At the PBEsol level, SnPb3O6 (tin lead oxide) (space group R3) (remark: doubtful) shows a unit cell dimension c of 19.54 Å. At the r²SCAN level, Mg2ZnN2 (magnesium zinc nitride) (space group I4/mmm) (+2% uniaxial strain along [100]) shows a unit cell dimension c of 12.13 Å, a density of 3.916 g/cc, an average distance from each atom to its closest neighbor of 1.954 Å, a min. Zn–1NN distance of 1.832 Å, a longest Zn bond length in the first coordination shell of 1.832 Å and a strain averaged over the two transverse directions of -0.140 %. At the r²SCAN level, V2Zn2C (vanadium zinc carbide) (space group R-3m) (remark: doubtful: two programs disagree under PBEsol) shows a unit cell dimension c of 26.50 Å. According to HSE06, 3R-CuInO2 (+0.75% uniaxial strain along [11-20]) has a unit cell dimension c of 17.31 Å, a density of 6.345 g/cc, an average distance from each atom to its closest neighbor of 1.923 Å, a min. Cu–1NN distance of 1.838 Å, a longest Cu bond length in the first coordination shell of 1.838 Å and a strain averaged over the two transverse directions of -0.191 %. As measured, unstrained CuInO2 (R-3m) has a = 3.292, c = 17.388 Å (diffraction). At the r²SCAN level, BaIrSiO6 (space group P312) (-2% uniaxial strain along [11-20]) shows a unit cell dimension c of 5.832 Å, a density of 6.086 g/cc, an average distance from each atom to its closest neighbor of 1.900 Å, a min. O–1NN distance of 1.780 Å, a longest O bond length in the first coordination shell of 1.934 Å and a strain averaged over the two transverse directions of 0.698 %. At the r²SCAN level, RbK2LaCl6 (space group R3) (+3% uniaxial strain along [0001]) (remark: doubtful: two programs disagree under PBEsol) shows a unit cell dimension c of 20.96 Å. At the HSE06 level, Cd2SnGeP4 (space group I-4) (+1.2% biaxial strain in the (100) plane) shows a unit cell dimension c of 11.36 Å, a density of 4.623 g/cc, an average distance from each atom to its closest neighbor of 2.429 Å, a min. Sn–1NN distance of 2.522 Å, a longest Sn bond length in the first coordination shell of 2.526 Å and a perpendicular strain ε_⊥ along the (100) normal of -1.244 %. At the r2SCAN+rVV10 level, tetradymite Bi2Te2S (-2% uniaxial strain along [11-20]) shows a unit cell dimension c of 30.69 Å, a density of 7.413 g/cc, an average distance from each atom to its closest neighbor of 3.005 Å, a min. Te–1NN distance of 3.022 Å, a longest Te bond length in the first coordination shell of 3.030 Å and a strain averaged over the two transverse directions of 0.641 %. In experiments on unstrained Bi2Te2S (tetradymite, R-3m), a = 4.238, c = 29.589 Å and the density is 7.5 g/cm³ (natural mineral). At the r²SCAN level, corundum-type Ga2O3 (+3% biaxial strain in the (10-10) plane) shows a unit cell dimension c of 13.88 Å, a density of 6.175 g/cc, an average distance from each atom to its closest neighbor of 1.937 Å, a min. Ga–1NN distance of 1.934 Å, a longest Ga bond length in the first coordination shell of 2.142 Å and a perpendicular strain ε_⊥ along the (10-10) normal of -2.192 %. When unstrained Ga2O3 (corundum, R-3c) is measured, a = 4.982, c = 13.439 Å. When unstrained Ga2O3 (α, R-3c) is measured, the density is 6.44 g/cm³ (X-ray density). At the r²SCAN level, intermetallic MnFeZn4 (space group P4/mmm) (+0.8% uniaxial strain along [100]) shows a unit cell dimension c of 11.06 Å, a density of 7.544 g/cc, an average distance from each atom to its closest neighbor of 2.653 Å, a min. Mn–1NN distance of 2.698 Å, a longest Mn bond length in the first coordination shell of 2.732 Å and a strain averaged over the two transverse directions of -0.233 %. According to r2SCAN+D3(BJ), trigonal Se (space group P3121) (-3% biaxial strain in the (10-10) plane) has a unit cell dimension c of 4.872 Å, a density of 4.887 g/cc, an average distance from each atom to its closest neighbor of 2.371 Å, a min. Se–1NN distance of 2.370 Å, a longest Se bond length in the first coordination shell of 2.375 Å and a perpendicular strain ε_⊥ along the (10-10) normal of 5.593 %. Experimentally, unstrained Se (grey, hexagonal (A8), P3121) has a = 4.364, c = 4.959 Å (293 K). Experimentally, unstrained Se (hexagonal (metallic), P3121) has a density of 4.79 g/cm³. According to r²SCAN, intermetallic Hf5Cd (space group P4/mmm) (+1% uniaxial strain along [100]) has a unit cell dimension c of 13.12 Å, a density of 12.59 g/cc, an average distance from each atom to its closest neighbor of 3.120 Å, a min. Hf–1NN distance of 3.109 Å, a longest Hf bond length in the first coordination shell of 3.192 Å and a strain averaged over the two transverse directions of -0.313 %. At the r²SCAN level, Cu2CdTiS4 (copper cadmium titanium sulfide) (space group I-42m) (-1% uniaxial strain along [100]) shows a unit cell dimension c of 10.64 Å, a density of 4.304 g/cc, an average distance from each atom to its closest neighbor of 2.324 Å, a min. Ti–1NN distance of 2.291 Å, a longest Ti bond length in the first coordination shell of 2.291 Å and a strain averaged over the two transverse directions of 0.423 %. At the PBEsol level, Rb2NaInF6 (rubidium sodium indium fluoride) (space group I4/m) (+3.6% biaxial strain in the (110) plane) shows a unit cell dimension c of 9.012 Å, a density of 4.082 g/cc, an average distance from each atom to its closest neighbor of 2.276 Å, a min. In–1NN distance of 2.072 Å, a longest In bond length in the first coordination shell of 2.103 Å and a perpendicular strain ε_⊥ along the (110) normal of -2.147 %. According to r²SCAN, LiNbO2 (space group P63/mmc) (-3% uniaxial strain along [11-20]) has a unit cell dimension c of 10.48 Å, a density of 5.855 g/cc, an average distance from each atom to its closest neighbor of 2.086 Å, a min. Nb–1NN distance of 2.116 Å, a longest Nb bond length in the first coordination shell of 2.150 Å and a strain averaged over the two transverse directions of 0.605 %. In experiments on unstrained LiNbO2 (hexagonal, P63/mmc), a = 2.906, c = 10.447 Å (X-ray powder diffraction). According to HSE06, Ga2AlBP4 (space group P3m1) (+1.5% biaxial strain in the (10-10) plane) has a unit cell dimension c of 12.53 Å, a density of 3.361 g/cc, an average distance from each atom to its closest neighbor of 2.223 Å, a min. B–1NN distance of 2.006 Å, a longest B bond length in the first coordination shell of 2.248 Å and a perpendicular strain ε_⊥ along the (10-10) normal of -0.809 %. At the HSE06 level, RbBrF6 (space group R-3m) (+3% biaxial strain in the (10-10) plane) shows a unit cell dimension c of 8.041 Å, a density of 3.162 g/cc, an average distance from each atom to its closest neighbor of 1.999 Å, a min. F–1NN distance of 1.860 Å, a longest F bond length in the first coordination shell of 1.863 Å and a perpendicular strain ε_⊥ along the (10-10) normal of -1.704 %. According to r²SCAN, Pt2Cu5Ni (space group I4/mmm) (-2% biaxial strain in the (100) plane) has a unit cell dimension c of 7.219 Å, a density of 13.11 g/cc, an average distance from each atom to its closest neighbor of 2.540 Å, a min. Cu–1NN distance of 2.540 Å, a longest Cu bond length in the first coordination shell of 2.648 Å and a perpendicular strain ε_⊥ along the (100) normal of 2.182 %. According to r²SCAN, stannite-type Cu2ZnGeSe4 (-3.6% uniaxial strain along [100]) has a unit cell dimension c of 11.35 Å, a density of 5.591 g/cc, an average distance from each atom to its closest neighbor of 2.400 Å, a min. Se–1NN distance of 2.387 Å, a longest Se bond length in the first coordination shell of 2.466 Å and a strain averaged over the two transverse directions of 1.384 %. In the lab, unstrained Cu2ZnGeSe4 (stannite, I-42m) shows a = 5.61, c = 11.047 Å (300 K). In the lab, unstrained Cu2ZnGeSe4 (tetragonal stannite, I-42m) shows a density of 5.5 g/cm³ (observed). According to r²SCAN, δ-AuSn (-0.5% uniaxial strain along [11-20]) (remark: doubtful: the k-mesh, or the interpolation on it, may be too coarse) has a unit cell dimension c of 5.598 Å, a density of 11.40 g/cc, a min. Au–1NN distance of 2.799 Å, a longest Au bond length in the first coordination shell of 2.879 Å and a strain averaged over the two transverse directions of 0.227 %. In the lab, unstrained AuSn (NiAs type, P63/mmc) shows a = 4.31, c = 5.51 Å. In the lab, unstrained AuSn (P63/mmc) shows a density of 11.833 g/cm³ (287.8 K, specific gravity of alloy at this composition). According to HSE06+D3, PtN2O2 (space group R-3m) (+1.5% biaxial strain in the (0001) plane) (remark: doubtful: two programs disagree under rev-vdW-DF2) has a unit cell dimension c of 24.23 Å. According to r²SCAN, Fe2CoGe (space group P4/mmm) (+1% biaxial strain in the (100) plane) has a unit cell dimension c of 3.795 Å, a density of 8.198 g/cc, an average distance from each atom to its closest neighbor of 2.548 Å, a min. Fe–1NN distance of 2.548 Å, a longest Fe bond length in the first coordination shell of 2.631 Å and a perpendicular strain ε_⊥ along the (100) normal of -1.355 %. According to r²SCAN, D1a WNi4 (+1% uniaxial strain along [100]) has a unit cell dimension c of 3.499 Å, a density of 12.21 g/cc, an average distance from each atom to its closest neighbor of 2.499 Å, a min. Ni–1NN distance of 2.496 Å, a longest Ni bond length in the first coordination shell of 2.563 Å and a strain averaged over the two transverse directions of -0.368 %. When unstrained WNi4 (body-centred tetragonal, I4/m) is measured, a = 5.73, c = 3.55 Å. According to r²SCAN, CsVTeSe2 (space group P-1) (remark: doubtful: two programs disagree under PBEsol) has a unit cell dimension c of 8.018 Å.